Calculated properties

Hf3PTe3 (P2_1/m, No. 11) by SevenNet-0 (machine-learned potential) -> lowest zone-centre optic mode frequency (negative when imaginary) 35.90 cm^-1
vanadium tetraphosphide (VP4) (C2/m, No. 12), (001) slab, 4.9-Å-thick slab by DFT (PBEsol) -> work function 5.26 eV
VCrRuGa (F-43m, No. 216) by DFT (PBEsol) (remark: doubtful; without LO-TO splitting) -> ω_max(Γ) 265 cm^-1
Ti2InN (R-3m, No. 166), (11-20) slab, 4.6-Å-thick slab by HSE06 hybrid DFT -> work function 3.76 eV
LaScH2I4 (C2/m) by r²SCAN+D3(BJ) -> E_form -1.49 eV atom⁻¹
Ta5AlSi2 (Fmmm, No. 69), substitutional tin on the aluminum site, 1/4 substitution by r2SCAN meta-GGA -> lattice parameter a 9.363 Å, unit-cell edge length b 9.364 Å, lattice parameter c 11.94 Å, average nearest-neighbor distance at the 10-coordinate dopant site 2.855 Å, per-atom volume change ΔV/V_0 0.954 %
CaPtAl (Pbcm, No. 57), (010) slab, 7.5-Å-thick slab by rev-vdW-DF2 (remark: doubtful) -> mean density of states in a window of roughly ±0.2 eV centred on E_F 0.451 states/eV per atom
Sr6Pt2Au (P-31m, No. 162), (11-20) slab, 3.7-Å-thick slab by SOGGA (remark: doubtful: it includes the strain energy of another functional's geometry) -> surface energy σ 0.67 J/m²
MgNiSi (Pnma, No. 62), (110) slab, 10.1-Å-thick slab by HSEsol (remark: doubtful: it includes the strain energy of another functional's geometry) -> surface energy σ 1.85 J/m²
ZrMnGe, slab cut parallel to the (001) plane, around 14 Å in thickness, indices relative to the ordered structure's axes, outermost Zr exchanged for Ti by r2SCAN meta-GGA -> mean density of states in a window of roughly ±0.2 eV centred on E_F 0.460 states/eV per atom
Fe2Co (I4/mmm, No. 139), substitutional nickel on the cobalt site, 1/9 substitution by r²SCAN+rVV10 -> mean density of states in a window of roughly ±0.4 eV centred on E_F 0.459 states/eV per atom, spin polarization around the Fermi energy -43.13 %, total magnetization of the cell 66.81 μB, maximum site-projected spin moment 2.974 μB
Pb7S5Se2 (P-1, No. 2), neutral missing selenium atom, relative to the pure elements, supercell of 28 atoms by PET-OMat-S (machine-learned potential) -> E_form 2.21 eV
Hf5Fe4Zn (P4/mmm, No. 123), (110) slab, 6.6-Å-thick slab by DFT (PBEsol) -> surface energy σ 2.29 J/m²
Ga6P5Sb (Cm) by r2SCAN meta-GGA -> atomic volume 21.6 A^3/atom
TaW3S2Se6 (P3m1), Bi substituting for S (site 2 of 2), 1 in 6 by DFT-LDA (remark: doubtful: it includes the strain energy of another functional's geometry) -> energy of substitution 3.13 eV
Al2B2PSbAs2 (P1, No. 1) by r2SCAN meta-GGA (remark: doubtful: the gap is so narrow that the bands may be inverted) -> average electron effective mass 0.19 m_e
cation-ordered rock-salt lithium orthoniobate, substitutional yttrium on the niobium site, 1/4 substitution by DFT (PBEsol) -> energy of substitution 4.73 eV
CrAl4 (I4/m, No. 87), (110) slab, 9.1-Å-thick slab by HSE06 hybrid DFT (remark: doubtful: it includes the strain energy of another functional's geometry) -> surface energy σ 1.02 J/m²
In2Te, (100) film, about 9 Å thick, with Ag for the outermost In by DFT (PBEsol) -> mean nearest-neighbour distance 2.785 Å, vertical height h between the lowest and highest atoms 6.682 Å, distance from a substituted site to the nearest host atom in the film 2.719 Å
Pt4NiCu5 (C2/m, No. 12), (110) slab, 10.9-Å-thick slab by EAM (force field) -> surface energy σ 2.62 J/m²
ordered Ge0.5Si3.5C (R3m, No. 160), neutral carbon interstitial, relative to the pure elements, supercell of 30 atoms by rev-vdW-DF2 (remark: doubtful: it includes the strain energy of another functional's geometry) -> E_form 2.26 eV
V2Cr3 (I4/mmm, No. 139), neutral vanadium antisite on the chromium site (14-fold site), V-rich case, periodic cell with 25 atoms by HSE06 hybrid DFT (remark: doubtful: it includes the strain energy of another functional's geometry) -> E_form -0.10 eV
Pd2NiAu (P4/mmm, No. 123), (110) slab, 3.9-Å-thick slab by DFT (PBEsol) -> work function 5.30 eV
Mg2MnO3 (C2/m, No. 12), substitutional indium on the magnesium site, 1/8 substitution by DFT (PBEsol) (remark: doubtful) -> total magnetization of the cell 0.026 μB, maximum site-projected spin moment 3.954 μB
Zr2PdSi2 (Immm, No. 71), neutral missing silicon atom, relative to the pure elements, supercell of 35 atoms by DFT (PBEsol) -> E_form 3.04 eV
Fr2ZnTe2 (C2/c, No. 15), substitutional iodine on the tellurium site, 1/12 substitution by r2SCAN meta-GGA -> lattice parameter a 10.86 Å, unit-cell edge length b 15.70 Å, lattice parameter c 7.298 Å, average nearest-neighbor distance at the 2-coordinate dopant site 3.195 Å, per-atom volume change ΔV/V_0 2.022 %
Ti2MoP2 (P4/mbm, No. 127) by r²SCAN-L -> mean density of states in a window of roughly ±0.4 eV centred on E_F 0.611 states/eV per atom
Bi2GeO5 (Cmc2_1, No. 36) by r2SCAN meta-GGA -> atomic volume 14.7 A^3/atom; vs observed: volume = 14.46 Å³/atom (diffraction)
CdZrBi (P4/nmm) by r2SCAN meta-GGA -> calculated band gap 0.00 eV
InAlN2 (Pna21), (010) surface, 13.3 Å film by DFT (PBEsol) -> ionisation energy 5.64 eV
BeCd2SeTe2 (Imm2, No. 44) by PET-MAD-S 1.6+D3(BJ) (machine-learned potential) -> E_form -0.54 eV atom⁻¹
Ag3InTiSe4 (P-43m, No. 215) by HSE06 hybrid DFT -> atomic volume 29.1 A^3/atom